Computed values

Q: What does G0W0 and the Bethe-Salpeter equation, for the lowest exciton, which may be dark or indirect give for gurimite (barium orthovanadate) (based on the r2SCAN crystal structure) (remark: estimated for the indirect exciton, with the direct one at 4.01 eV)?
A: The calculated optical gap is 3.81 eV.
Experiment gives Ba3V2O8 (R-3m) a band gap of 3.8 eV (powder, diffuse reflectance).

Q: What does r2SCAN with independent particles and G0W0's gap, where absorption reaches 1 per μm give for delafossite copper aluminum oxide [R-3m, no. 166] (based on the r2SCAN crystal structure) (remark: by direct transitions alone, 0.50 eV above the indirect gap)?
A: The calculated optical gap is 3.92 eV.

Q: What does G0W0 and the Wannier-Mott model, for the lowest exciton, which may be dark or indirect give for Cl1 In1 S4 Sb2 [C2/m, no. 12] (cell and ions relaxed in r2SCAN+rVV10) (remark: with the binding by the Wannier–Mott model)?
A: The calculated optical gap is 2.29 eV.
In the lab, it shows a band gap of 1.8 eV (UV-vis diffuse reflectance).

Q: What does G0W0 and the Wannier-Mott model, for the lowest exciton, which may be dark or indirect give for Ga4 S7 Sn1 [Pc, no. 7] (based on the r2SCAN crystal structure) (remark: estimated for the indirect exciton, with the direct one at 3.80 eV, and with the binding by the Wannier–Mott model)?
A: The calculated optical gap is 3.60 eV.
Experimentally, it has a band gap of 3.1 eV (monoclinic).

Q: What does G0W0 and the Bethe-Salpeter equation, for the lowest exciton, which may be dark or indirect give for geikielite (magnesium titanate) (based on the r2SCAN crystal structure)?
A: The calculated optical gap is 4.66 eV.
In the lab, MgTiO3 (R-3) shows a band gap of 3.7 eV (298 K).

Q: What does G0W0 and the Wannier-Mott model, for the lowest exciton, which may be dark or indirect give for B1 lutetium nitride (based on the r2SCAN crystal structure) (remark: estimated for the indirect exciton, with the direct one at 1.57 eV, and with the binding by the Wannier–Mott model)?
A: The calculated optical gap is 0.87 eV.
Measurements on it find a band gap of 1.6 eV (rock-salt).

Task: estimate the G0W0 and the Wannier-Mott model, for the lowest exciton, which may be dark or indirect result for Ba2 Cu3 Na1 S5 [C2/m, no. 12] (based on the r2SCAN crystal structure) (remark: estimated for the indirect exciton, with the direct one at 2.30 eV, and with the binding by the Wannier–Mott model).
Answer: calculated optical gap 1.82 eV

Q: What does r2SCAN with independent particles and G0W0's gap, where absorption reaches 1 per μm give for cubic ceria (based on the r2SCAN crystal structure) (remark: by direct transitions alone, 0.13 eV above the indirect gap)?
A: The calculated optical gap is 3.38 eV.
Experimentally, it has a band gap of 3.2 eV (cubic).

Task: estimate the G0W0 and the Wannier-Mott model, for the lowest exciton, which may be dark or indirect result for marcasite-type ruthenium diantimonide (based on the r2SCAN crystal structure) (remark: estimated for the indirect exciton, with the direct one at 0.82 eV, and with the binding by the Wannier–Mott model).
Answer: calculated optical gap 0.37 eV
In the lab, it shows a band gap of 0.33 eV (electrical transport).

Q: What does G0W0 and the Wannier-Mott model, for the lowest exciton, which may be dark or indirect give for β-silver iodide [P63mc, no. 186] (cell and ions relaxed in r2SCAN+rVV10) (remark: with the binding by the Wannier–Mott model)?
A: The calculated optical gap is 3.05 eV.
Experimentally, it has a band gap of 2.8 eV (wurtzite, 300 K).

Q: What does G0W0 and the Wannier-Mott model, for the lowest exciton, which may be dark or indirect give for BaSnS2 [P21/c] (on the r2SCAN+rVV10 structure) (remark: estimated for the indirect exciton, with the direct one at 2.80 eV, and with the binding by the Wannier–Mott model)?
A: The calculated optical gap is 2.65 eV.
Experiment gives BaSnS2 (P21/c) a band gap of 2.4 eV (monoclinic).

Q: What does G0W0 and the Wannier-Mott model, for the lowest exciton, which may be dark or indirect give for Ag2 Ge1 S3 [Cmc21, no. 36] (based on the r2SCAN crystal structure) (remark: estimated for the indirect exciton, with the direct one at 1.96 eV, and with the binding by the Wannier–Mott model)?
A: The calculated optical gap is 1.86 eV.
When it is measured, the band gap is 2.04 eV (powder, UV-vis diffuse reflectance).